Crystal & Symmetry & System & Method & Result & experimental value \\
\hline
Mo2S3Te & C2/m & ultrathin sheet, 1-layer slab & HSE12s & theoretical smallest direct gap 1.926 eV; hole mass (harmonic mean over directions) 0.594 m_e & - \\
InCuS2 & Pnma & - & SOGGA & theoretical smallest direct gap 0.317 eV & InCuS2 (I-42d): band gap = 1.5 eV (optical absorption and thermoreflectance) \\
SbTeCl & P3m1 & sheet, 1 layer & r2SCAN+D3(BJ) & theoretical smallest direct gap 2.264 eV & - \\
HgBa2PSb & P21/m & - & HISS+SOC & theoretical smallest direct gap 1.030 eV & - \\